Computed values

HgZnCdMgSe4 (space group #6), 2/2 SL by OFR2 → calculated band gap 0.69 eV
Ir3Ru3V2 (space group #166), 1/1 SL by LDA → calculated band gap 0.00 eV
Sn2PbS2Se (space group #36) by GGA-PBEsol → calculated band gap 0.31 eV
Zr2CN (space group #123), 1/1 SL by HSE → calculated band gap 0.00 eV
L10 PtV by r²SCAN → calculated band gap 0.00 eV
orthorhombic gallium sesquiselenide (space group #44) by HSE → calculated band gap 1.56 eV [experiment: Ga2Se3 (β, Cc): band gap = 1.98 eV (300 K, electrical)]
La2MgN2 (space group #139) by revTPSS → calculated band gap 0.00 eV
CeSrN2 (space group #166) by SCAN+rVV10 → calculated band gap 1.40 eV
indium(II) sulfide (space group #58) by vdW-DF3-opt1 (remark: doubtful: it relaxed to a cell whose proportions differ from the given one's by over 8%) → calculated band gap 0.77 eV [experiment: band gap = 1.9 eV (single crystal, 300 K, optical measurements)]
Mg2Pt2AlGa (space group P-6m2), 1 + 1 superlattice by LDA → calculated band gap 0.00 eV
MoVHf8 (space group #11), 2/2 SL by HSE → calculated band gap 0.00 eV
Ga8La2MgCa (space group #115), 1/1 SL by HSE → calculated band gap 0.00 eV
anti-CdI2-type ditantalum carbide by HSEsol → calculated band gap 0.00 eV [experiment: band gap = 0 eV (a metal, no gap)]
WVO4 (space group #31), 2/2 SL by HSE → calculated band gap 0.00 eV
CdZnPd2Pt2Sc2 (space group #115), 1/1 SL by LDA (VWN) → calculated band gap 0.00 eV
CsRbZn2SbP (space group P-3m1), 2 + 2 superlattice by CAM-B3LYP (remark: doubtful: differences from other cells or methods may come from unequal k-meshes, smearings or other settings) → calculated band gap 2.80 eV